Formation energy: calculated and measured

Cs3PO4 (Pnma). In the lab it is -1909 kJ/mol, or -2.473 eV/atom (formation enthalpy, 298 K). Calculations give -2.348 eV/atom with r²SCAN.

L12 YPd3 (Pm-3m). Measurements give -316 kJ/mol, or -0.819 eV per atom (formation enthalpy, give or take 0.067, by direct synthesis calorimetry) and -316 kJ/mol, or -0.8188 eV/atom (formation enthalpy, direct synthesis calorimetry). Calculations give -0.862 eV/atom with GGA-PBEsol, -0.892 eV/atom with LDA, -1.049 eV/atom with PBE0, -0.883 eV/atom with r²SCAN and -0.862 eV/atom with GGA-PBE.

Ca3Fe2Si3O12 (Ia-3d). Experiment gives -5770 kJ/mol, or -2.9901 eV/atom (formation enthalpy, andradite, 298 K, optimized from reaction equilibria, phase equilibria), -5771 kJ/mol, or -2.9906 eV/atom (formation enthalpy, andradite, 298 K), -5775 kJ/mol, or -2.9929 eV/atom (formation enthalpy, andradite, 298 K) and -5778.1 kJ/mol, or -2.9943 eV/atom (formation enthalpy, andradite, 298.15 K). Calculations give -2.795 eV/atom with HSE06, -2.808 eV/atom with PBE0, -2.87 eV/atom with LDA, -2.544 eV/atom with GGA-PBE and -2.625 eV/atom with GGA-PBEsol.

Mn (P4132). In the lab it is 2 kJ/mol, or 0.021 eV/atom (formation enthalpy, β, 298 K). Calculations give 0.02 eV/atom with r²SCAN.

WO3 (Pm-3m). Experiment gives -843 kJ/mol, or -2.18 eV/atom (formation enthalpy, ReO3 type). Calculations give -2.177 eV/atom with GGA-PBEsol, -2.053 eV/atom with TPSS, -2.518 eV/atom with LDA, -2.133 eV/atom with GGA-PBE and -2.368 eV/atom with LAK.

D011 NiAl3. Measurements give -150.6 kJ/mol, or -0.3902 eV/atom (formation enthalpy, orthorhombic, 298 K), -152 kJ/mol, or -0.394 eV/atom (formation enthalpy, ε, 298 K), -36 kcal/mol, or -0.39 eV/atom (formation enthalpy, orthorhombic, 298 K) and -150.7 kJ/mol, or -0.3905 eV/atom (formation enthalpy, ε). Calculations give -0.424 eV/atom with SevenNet-0 (machine-learned potential), -0.412 eV/atom with r²SCAN, -0.423 eV/atom with GGA-PBEsol, -0.4 eV/atom with PET-OMat-S (machine-learned potential) and -0.415 eV/atom with GGA-PBE.

Li15Si4 (I-43d). In the lab it is -436 kJ/mol, or -0.238 eV per atom (formation enthalpy, by scanning calorimetry of its transformation) and -437 kJ/mol, or -0.2384 eV/atom (formation enthalpy, powder, 298 K). Calculations give -0.244 eV/atom with PET-OMAD-S (machine-learned potential), -0.236 eV/atom with GGA-PBEsol and -0.25 eV/atom with r²SCAN.

NiSi2 (Fm-3m). In the lab it is -92.9 kJ/mol, or -0.321 eV/atom (formation enthalpy, 298 K) and -86.5 kJ/mol, or -0.299 eV/atom (formation enthalpy, 298 K). Calculations give -0.351 eV/atom with r²SCAN, -0.451 eV/atom with GGA-PBEsol, -0.348 eV/atom with GGA-PBE, -0.46 eV/atom with LDA and -0.384 eV/atom with vdW-DF-C09.